1. NbSiC2 [Pmc21]: WC density of states N(E) averaged over approximately E_F ± 0.4 eV 0.375 states/eV per atom
2. scandium boride (Sc2B) [Fd-3m]: r2SCAN density of states N(E) averaged over approximately E_F ± 0.4 eV 1.133 states/eV per atom
3. ordered GaSb0.5As0.5 [P3m1], superlattice with 1/1 periodicity: PBEsol+D3(BJ) density of states N(E) averaged over approximately E_F ± 0.4 eV 0.059 states/eV per atom
4. silver bismuth antimonide (Ag2BiSb) [Pma2], superlattice with 2/2 periodicity: PBEsol density of states N(E) averaged over approximately E_F ± 0.4 eV 0.383 states/eV per atom
5. B19 TiAu [Pmma]: HSE06 density of states N(E) averaged over approximately E_F ± 0.4 eV 0.531 states/eV per atom, DOS spin polarization near E_F -4.91 %, max. atomic spin moment m_s 1.133 Bohr magnetons [observed: ordered moment = 0.15 μB (orthorhombic Pmma, for Ti, neutron diffraction)]
6. lanthanum zinc gallium germanide (LaZnGa2Ge) [I4mm]: r2SCAN density of states N(E) averaged over approximately E_F ± 0.4 eV 0.328 states/eV per atom
7. scandium indium telluride (ScInTe2) [P-3m1], superlattice with 3/3 periodicity: r2SCAN density of states N(E) averaged over approximately E_F ± 0.4 eV 0.375 states/eV per atom
8. TaSeS [R3m], superlattice with 2/2 periodicity: r2SCAN+rVV10 density of states N(E) averaged over approximately E_F ± 0.4 eV 0.477 states/eV per atom
9. half-Heusler YbPtSb: HSE06 density of states N(E) averaged over approximately E_F ± 0.4 eV 1.324 states/eV per atom
10. MnSeS [P-3m1], superlattice with 2/2 periodicity: rev-vdW-DF2 density of states N(E) averaged over approximately E_F ± 0.4 eV 0.540 states/eV per atom, DOS spin polarization near E_F -30.31 %, max. atomic spin moment m_s 2.648 Bohr magnetons
11. TaIrP [Pnma]: LDA density of states N(E) averaged over approximately E_F ± 0.4 eV 0.648 states/eV per atom
12. BaSrZr2As4 [P-3m1], 2 + 2 superlattice: PBEsol (remark: doubtful: differences from other cells or methods may come from unequal k-meshes, smearings or other settings) density of states N(E) averaged over approximately E_F ± 0.4 eV 0.215 states/eV per atom